DFT results

monoclinic Ga$_{2}$Se$_{3}$, substitutional scandium impurity at the gallium site (Sc$_\text{Ga}$) (site 2 of 2), substitution level 1/20 by DD-RSH-CAM → theoretical largest gap near E$_{F}$ 2.516 eV, theoretical gap between the highest occupied and lowest unoccupied levels 2.516 eV [observed: undoped Ga2Se3 (β, Cc): band gap = 2.04 eV (77 K, indirect, electroabsorption)]
In2AlP3 in Cmc21 by HSE06 → formation energy -0.45 eV atom⁻¹
cubic InSrBa in F-43m, No. 216 by HSE06 → density of states within about 0.2 eV of the Fermi energy 1.312 states/eV per atom, Fermi-surface average of v$_{F}$ 2.122 10⁵ m/s
(010)-oriented monoclinic AlY$_{4}$Cl$_{5}$ surface in C2/m, No. 12, 7.5 Å thin film by r²SCAN → surface energy per unit area 0.69 J m⁻²
orthorhombic ZnCa$_{2}$SrO$_{4}$ in Cmcm, No. 63 by MACE-MPA-0 (machine-learned potential) → formation energy -2.62 eV atom⁻¹
TlCaTeI, substitutional sulfur impurity at the iodine site (S$_\text{I}$) in a sheet, substitution level 1/9 by r²SCAN → substitution energy E$_{sub}$ 1.80 eV
Mg3La4Y in P4/mmm by HSE06 → density of states within about 0.4 eV of the Fermi energy 0.970 states/eV per atom
cubic AlMn in Pm-3m, No. 221, substitutional lithium impurity at the manganese site (Li$_\text{Mn}$), substitution level 1/16 by GGA-PBEsol → lattice parameter a 2.920 angstrom, average distance from the dopant site to its 8 nearest neighbors 2.555 angstrom, relative change in volume per atom 0.660 %
tetragonal VBi$_{2}$SbO$_{8}$ in I-4, No. 82 by HSEsol+SOC → theoretical band-gap energy 3.18 eV
Ca2ScAg3 in P4/mmm, neutral Ca vacancy, 24-atom cell, from the pure elements by HSE06 (remark: doubtful: it includes the strain energy of another functional's geometry) → formation energy E$_{f}$ 1.55 eV
orthorhombic CuSr$_{2}$O$_{3}$ in Immm, No. 71, substitutional chlorine impurity at the oxygen site (Cl$_\text{O}$) (next to 2 Cu), substitution level 1/15 by r²SCAN → substitution energy E$_{sub}$ 2.42 eV
monoclinic Nb$_{2}$ZrMgO$_{8}$ in P2, No. 3, substitutional lutetium impurity at the zirconium site (Lu$_\text{Zr}$), substitution level 1/4 by optPBE-vdW → net magnetic moment of the simulation cell (spin only) 0.999 μ_B, largest on-site spin moment 0.070 μ_B
hexagonal Ca$_{3}$SiO$_{5}$ in P6$_{3}$mc, No. 186, neutral silicon-site vacancy (V$_\text{Si}$), 36-atom simulation cell by r²SCAN+D3(BJ)-ATM → net magnetic moment of the simulation cell (spin only) 4 μ_B, largest on-site spin moment 0.751 μ_B
(100)-oriented orthorhombic SnZnN$_{2}$ surface in Pna2$_{1}$, No. 33, 8.8 Å thin film by HSE06 (remark: doubtful: it includes the strain energy of another functional's geometry) → surface energy per unit area 1.62 J m⁻²
(001)-oriented monoclinic Fe$_{3}$Si$_{4}$ surface in C2/m, No. 12, 4.4 Å thin film by HSE06 (remark: doubtful) → E$_{vac}$ − E$_{F}$ 4.17 eV
hexagonal Fe$_{5}$Si$_{3}$ in P6$_{3}$/mcm, No. 193, substitutional tungsten impurity at the iron site (W$_\text{Fe}$) (15-fold site), substitution level 1/20 by HISS → density of states within about 0.4 eV of the Fermi energy 0.185 states/eV per atom, spin polarization near the Fermi level -18.29 %, net magnetic moment of the simulation cell (spin only) 40.48 μ_B, largest on-site spin moment 2.731 μ_B
ilmenite-type MgGeO$_{3}$ in R-3, No. 148, substitutional phosphorus impurity at the oxygen site (P$_\text{O}$), substitution level 1/24 by LDA → net magnetic moment of the simulation cell (spin only) 1 μ_B, largest on-site spin moment 0.581 μ_B
trigonal Hf$_{2}$As in P31m, No. 157 by GGA-PBEsol → density of states within about 0.4 eV of the Fermi energy 0.715 states/eV per atom
ScZrRuFe in F-43m, Ta substituting for Zr, 1 in 8 by HSE06 (remark: doubtful) → substitution energy E$_{sub}$ -0.25 eV
orthorhombic PtYSi in Pnma, No. 62, neutral antisite platinum on the silicon sublattice (Pt$_\text{Si}$), 24-atom simulation cell by HISS+SOC → density of states within about 0.4 eV of the Fermi energy 0.347 states/eV per atom
B20 AlPd, substitutional cadmium impurity at the palladium site (Cd$_\text{Pd}$), substitution level 1/32 by GGA-PBEsol → density of states within about 0.4 eV of the Fermi energy 0.200 states/eV per atom
rhombohedral SnS$_{2}$ in R-3m, No. 166, 2D slab, number of layers: 2 by HSE06+D3 → theoretical minimum vertical band gap 2.703 eV, reciprocal of the direction-averaged inverse hole effective mass 0.476 m0 [observed: bulk SnS2 (P-3m1): smallest direct gap = 2.88 eV (optical measurement)]
orthorhombic W$_{2}$SeTe$_{3}$ in Pmc2$_{1}$, No. 26, 2D slab, number of layers: 2 by LDA → theoretical minimum vertical band gap 0.916 eV
monoclinic KHTeOF$_{4}$ in P2$_{1}$, No. 4, neutral fluorine-site vacancy (V$_\text{F}$) (site 3 of 4), 32-atom simulation cell by GGA-PBEsol → net magnetic moment of the simulation cell (spin only) 1 μ_B
(010)-oriented monoclinic PbCs$_{2}$SbH surface in P2$_{1}$/m, No. 11, 9.3 Å thin film by HISS → theoretical minimum vertical band gap 0.465 eV
rhombohedral MgCaSbI in R-3m, No. 166, 2D slab, thickness 1 layer by HSE06+D3 → theoretical minimum vertical band gap 2.743 eV, reciprocal of the direction-averaged inverse hole effective mass 0.294 m0
orthorhombic MnLiPO$_{4}$ in Cmcm, No. 63, substitutional copper impurity at the manganese site (Cu$_\text{Mn}$), substitution level 1/4 by PBEsol+DMFT (remark: not the ground state) → largest long-lived d-shell local moment in the paramagnetic state 4.839 μ_B, largest unscreened (instantaneous) d-shell local moment 4.854 μ_B
chalcopyrite ZnSiAs2 in I-42d, In substituting for Zn, 1 in 8 by HSE06 (remark: doubtful: it includes the strain energy of another functional's geometry) → substitution energy E$_{sub}$ 1.55 eV
AuBe5-type Pt$_{5}$U, substitutional gold impurity at the platinum site (Au$_\text{Pt}$) (6-fold site), dopant: Au, 20% by GGA-PBEsol → lattice parameter a 7.450 angstrom, average distance from the dopant site to its 6 nearest neighbors 2.628 angstrom, relative change in volume per atom 2.543 %
(11-20)-oriented rhombohedral MoBaF$_{6}$ surface in R-3m, No. 166, 11.2 Å thin film by GGA-PBEsol → E$_{vac}$ − E$_{F}$ 4.97 eV
(001)-oriented tetragonal AlP surface in P4$_{2}$/mnm, No. 136, 11.7 Å thin film by GGA-PBEsol → EA 3.86 eV
GeGaSbSe in P3m1 by MS1 (remark: doubtful: the result may owe much to the strain of another method's geometry) → theoretical minimum vertical band gap 0.718 eV